DFT results

Task: estimate the rigid-ion Morse (force field) result for alpha-LiAlO2 (R-3m) (+2% biaxial strain in the (0001) plane) (remark: without LO-TO splitting).
Answer: highest phonon wavenumber at q = 0 (without LO–TO splitting) 826 cm^-1

Task: estimate the MACE-MPA-0 (machine-learned potential) result for GaVO4 (Cmmm) (remark: without LO-TO splitting).
Answer: highest phonon wavenumber at q = 0 (without LO–TO splitting) 736 cm^-1

Task: estimate the PW91 result for Cs2AgGaCl6 (P-3m1, trigonal) (+0.8% uniaxial strain along [0001]) (remark: doubtful).
Answer: harmonic average of the effective mass of holes over crystal directions 4.664 mₑ

Task: estimate the DFT-PBEsol result for AlBN2 (P3m1, trigonal) (-1% biaxial strain in the (0001) plane).
Answer: cell volume per atom 8.1 Å3/atom

Task: estimate the DFT (LDA) result for Zn2SO4 (P2/c, monoclinic) (+1.5% biaxial strain in the (001) plane, other dimensions held).
Answer: harmonic average of the effective mass of holes over crystal directions 0.632 mₑ, E(ε) − E(0) 2.944 meV/atom and average in-plane stress (tensile positive) 2.273 GPa

Q: What does GW (G0W0 from PBEsol) give for Si5Ge3 (P-43m, cubic) (-1.5% uniaxial strain along [110])?
A: The calculated lowest direct band-gap energy E_dir is 0.722 eV.

Task: estimate the DFT-PBEsol result for TaNbSe5 (P1, triclinic).
Answer: formation energy per atom -0.48 eV atom⁻¹

Task: estimate the DFT-PBEsol result for Ag3In4Sn (Pm) (+2% uniaxial strain along [001], other dimensions held).
Answer: average nearest-neighbour interatomic distance 2.864 Å, shortest center-to-vertex distance in the In coordination polyhedron 2.785 Å and largest In–ligand distance in the first coordination shell 3.781 Å

Q: What does DFT (r2SCAN) give for Mg5Zn2Se7 (Immm) (remark: doubtful)?
A: The harmonic average of the effective mass of holes over crystal directions is 0.529 mₑ.

Task: estimate the LDA (VWN) result for iron(II) sulfide (FeS) (P4/nmm, tetragonal).
Answer: density of electronic states g(E) within roughly 0.2 eV on either side of the Fermi level 0.535 states/eV per atom and ⟨v_F⟩ 3.060 10⁵ m/s

Q: What does PBE+U give for Eu4CaO5 (I4/m, tetragonal)?
A: The formation energy per atom is -3.09 eV atom⁻¹.

Q: What does DFT-PBE give for TaRuCo2 (P4/mmm)?
A: The lowest Γ-point phonon frequency excluding acoustic modes (imaginary reported as negative) is 134.6 cm^-1.

Q: What does DFT (r2SCAN) give for a sheet of WMo3O12 (-1% biaxial strain in its plane)?
A: The harmonic average of the effective mass of holes over crystal directions is 1.155 mₑ, the E(ε) − E(0) is 1.903 meV/atom and the mean in-plane stress (σ_xx + σ_yy)/2 (negative in compression) is -2.262 N/m.

Q: What does DFT-PBEsol give for MgZnO2 (P3m1, trigonal)?
A: The calculated bandgap energy is 1.70 eV.
Experimentally, MgZnO2 (alloy, P63mc) has a band gap of 4.5 eV (film).

Task: estimate the PET-OMat-S (machine-learned potential) result for Mo2SiN (P4/mmm, tetragonal).
Answer: cell volume per atom 13.1 Å3/atom

Q: What does DFT-PBE give for zinc-blende gallium nitride?
A: The one-third of the trace of the high-frequency dielectric tensor is 6.134.
Experimentally, it has an electronic permittivity of 5.35 (zinc blende, single crystal, 300 K).

Task: estimate the rev-vdW-DF2 result for Ge2Sn9C (P3m1).
Answer: calculated bandgap energy 0.00 eV

Task: estimate the PET-OMat-S (machine-learned potential) result for ScNbNi2 (Pm, monoclinic) (-1.2% uniaxial strain along [100]).
Answer: cell volume per atom 15.3 Å3/atom

Q: What does DFT (r2SCAN) give for Pb2STe (Pmmn, orthorhombic)?
A: The calculated lowest direct band-gap energy E_dir is 0.603 eV.

Q: What does DFT-PBE give for WMo (Cmmm, orthorhombic)?
A: The density of electronic states g(E) within roughly 0.2 eV on either side of the Fermi level is 0.541 states/eV per atom, the ⟨v_F⟩ is 7.523 10⁵ m/s, the Hill shear modulus is 133.0 GPa, the VRH-averaged elastic modulus E is 344.7 GPa, the ν (Hill average) is 0.296 and the polycrystalline longitudinal elastic wave velocity v_l is 5.610 km/s.

Task: estimate the GW (G0W0 from LDA) result for rock-salt sodium chloride.
Answer: calculated bandgap energy 7.98 eV
Experiment gives it a band gap of 9.0 eV (approximate, optical absorption).

Q: What does DFT-PBE give for PdIr3Si2 (P-3m1) (at 3 GPa)?
A: The unit-cell parameter a is 4.164 Å, the unit cell dimension c is 5.564 Å, the D_calc is 14.70 g/cm^3, the average nearest-neighbour interatomic distance is 2.518 Å and the average Ir-site bond length (first coordination sphere) is 2.703 Å.

Q: What does DFT (LDA) give for CuCoS2 (P-6m2, hexagonal)?
A: The net magnetic moment μ is 0.40 μ_B/atom.

Q: What does DFT (LDA) give for MoFe2Al (I4/mmm, tetragonal) (+2.25% biaxial strain in the (001) plane)?
A: The calculated bandgap energy is 0.00 eV.

Task: estimate the SevenNet-0 (machine-learned potential) result for NaInO (F-43m, cubic).
Answer: cell volume per atom 19.1 Å3/atom

Q: What does DFT-PBEsol give for Ta4VC5 (R-3m, rhombohedral)?
A: The D_calc is 13.13 g/cm^3, the average nearest-neighbour interatomic distance is 2.183 Å, the unit-cell parameter a is 3.111 Å, the unit cell dimension c is 37.79 Å and the mean V-site bond distance (CN = 6) is 2.129 Å.

Task: estimate the rev-vdW-DF2 result for Sc2O2Se (I4/mmm, tetragonal) (at 15 GPa).
Answer: cell volume per atom 13.1 Å3/atom

Q: What does PBE+D3(BJ) give for Al5P4As (Imm2, orthorhombic) (remark: doubtful)?
A: The electron band mass is 0.32 mₑ.

Task: estimate the DFT-PBE result for Fe2CoNi (I-4m2, tetragonal).
Answer: density of electronic states g(E) within roughly 0.2 eV on either side of the Fermi level 0.850 states/eV per atom, ⟨v_F⟩ 2.882 10⁵ m/s, spin polarization ratio near the Fermi energy -43.29 % and largest local magnetic moment (spin contribution) 2.536 Bohr magnetons

Q: What does r2SCAN+rVV10 give for SnSiO4 (I41md)?
A: The calculated lowest direct band-gap energy E_dir is 3.189 eV.

Q: What does DFT (LDA) give for CuIn (Pm-3m) (remark: doubtful)?
A: The ⟨v_F⟩ is 11.52 10⁵ m/s.

Q: What does HSE06@PBE give for MgCdS2 (R3m, rhombohedral) (+3% biaxial strain in the (10-10) plane, other dimensions held)?
A: The calculated lowest direct band-gap energy E_dir is 2.622 eV.